PBEsol+DMFT gives NiAg₃In₂ in No. 6 (lattice parameters set to AuAg₃In₂ values) a calculated VBM–CBM gap of 0.0 eV. BEEF-vdW gives V₄WFe in No. 65 an atomic volume of 13 Å^3/atom. PET-OMAD-S (machine-learned potential) gives Li5Cu3 in P4/mmm an atomic volume of 14 Å^3/atom. PBEsol predicts that Sc₆NiRu₂Ir₃ in No. 12 has a N(E) within ~0.4 eV of E_F of 0.350 states/eV per atom. PET-MAD-S 1.6 (machine-learned potential) gives Rb₂SCl₄IBr in No. 107 an E_f of -1.1 eV per atom. HISS gives T′-lanthanum cuprate (ε_biax = -2.25% in the (100) plane) a calculated VBM–CBM gap of 0.0 eV. r²SCAN predicts that Ca₂SnSe₃ in No. 71 has a calculated VBM–CBM gap of 1.5 eV. PBEsol predicts that HfZrCSe in No. 186 has an atomic volume of 16 Å^3/atom. r²SCAN gives Cs2CaI4 in I4/mmm an average high-frequency dielectric constant of 2.936, a long-wavelength refractive index n_∞ averaged over polarisation directions of 1.713 and a double refraction (n_e − n_o) of -0.009. HSE06 gives Ni₆BSn₂ in No. 225 (remark: without LO-TO splitting) a top zone-centre optical mode of 628 cm^-1. PET-OMAD-S (machine-learned potential) gives HfTiN2S in I4mm (+1% biaxial strain in the (001) plane) an atomic volume of 18 Å^3/atom. r²SCAN predicts that GaAl₂P₃ in No. 156 (ε_biax = -2.4% in the (0001) plane) has a cell parameter a of 3.772 Å, a cell parameter along the c axis of 9.579 Å, a crystallographic density D_x of 3.047 g/cm^3, an average nearest-neighbor distance ⟨d_NN⟩ of 2.331 Å, a shortest Al nearest-neighbour distance of 2.330 Å and a longest Al bond length in the first coordination shell of 2.366 Å. HSE06 predicts that V₂MoO₈ in No. 35 (under uniaxial strain of -0.75% in the [010] direction) has a calculated VBM–CBM gap of 2.3 eV. vdW-DF2 predicts that MgCd₂SeSTe in No. 8 has a lowest optical phonon frequency at Γ (imaginary shown as negative) of 43.10 cm^-1. WC predicts that quaternary Heusler MnCoNiSn in F-43m has a total magnetic moment per atom of 1.2 Bohr magnetons per atom. In experiments on it, the saturation moment per atom is 1.2 μB (5 K, magnetisation isotherm to 50 kOe). PET-OMAD-S (machine-learned potential) predicts that MgS₂ in No. 205 (ε_biax = +1% in the (001) plane) has an atomic volume of 19 Å^3/atom. HSE06 gives Cu₂MgCl₄ in No. 111 a calculated minimum direct band gap of 3.444 eV. HSE06 predicts that NbTiCN in No. 187 (lattice parameters set to NbMoCN values) has a N(E) within ~0.2 eV of E_F of 0.287 states/eV per atom. HSEsol predicts that B₂NP in No. 31 (remark: doubtful) has a m_e* of 0.36 m0. DD-RSH-CAM predicts that K₅AuO₂S in No. 123 has a calculated VBM–CBM gap of 4.5 eV. HSE06 gives TiAg in P-6m2 (3 + 3 superlattice) a N(E) within ~0.4 eV of E_F of 0.528 states/eV per atom. HSE06 predicts that Sc₂Y in No. 191 has an E_f of 0.1 eV per atom. r²SCAN gives LiLuS₂ in No. 166 a cell parameter a of 3.818 Å, a cell parameter along the c axis of 18.44 Å, a crystallographic density D_x of 5.267 g/cm^3, an average nearest-neighbor distance ⟨d_NN⟩ of 2.680 Å and a mean interatomic distance between lithium and its 6 nearest neighbouring atoms of 2.701 Å. In the lab, LiLuS2 (R-3m) shows a = 3.813, c = 18.41 Å. r²SCAN gives thortveitite-type scandium disilicate a cell parameter a of 6.513 Å, a b-axis lattice constant of 8.499 Å, a cell parameter along the c axis of 4.688 Å, a crystallographic density D_x of 3.386 g/cm^3, an average nearest-neighbor distance ⟨d_NN⟩ of 1.708 Å and a ∠(a, c) of the conventional cell of 102.8 degrees. Experiment gives it a = 6.503, b = 8.498, c = 4.682 Å (structure refinement, on the paper's own axes) and a density of 3.39 g/cm³. HSE06 predicts that CdCN2 in R-3m (+1.6% biaxial strain in the (11-20) plane) has a calculated VBM–CBM gap of 3.5 eV. PBEsol predicts that WTaAl₂ in No. 65 has an atomic volume of 16 Å^3/atom. PBEsol gives Zr5NbC2N4 in P-6m2 a lowest optical phonon frequency at Γ (imaginary shown as negative) of 76.55 cm^-1, a basal-plane ρ_e-ph at room temperature of 27.48 μΩ cm, a phonon-limited electrical resistivity ρ_c at room temperature of 23.14 μΩ cm, a total EPC strength λ of 0.286 and an electron mean free path at room temperature of 9.484 nm. MACE-MPA-0 (machine-learned potential) predicts that Rb₂ZnCl₂Br₂ in No. 139 has an incompressibility of 16 GPa. r²SCAN predicts that monoclinic dicopper tin trisulfide (under uniaxial strain of +0.5% in the [001] direction) has a lowest optical phonon frequency at Γ (imaginary shown as negative) of 57.73 cm^-1. mBEEF gives Al₂PAs in No. 26 (+1.5% axial strain along [100] at fixed cross-section) a calculated VBM–CBM gap of 2.2 eV. PBEsol gives potassium azide in No. 166 a lowest optical phonon frequency at Γ (imaginary shown as negative) of 127.6 cm^-1, an average high-frequency dielectric constant of 2.238, a long-wavelength refractive index n_∞ averaged over polarisation directions of 1.496 and a double refraction (n_e − n_o) of 0.386. As measured, KN3 (I4/mcm) has an electronic permittivity of 2.3 and a size of the birefringence of 0.14 (at 589 nm, approximate value). r²SCAN+D3(BJ) predicts that V₄Se₄Br₃Cl in No. 8 has an incompressibility of 32 GPa.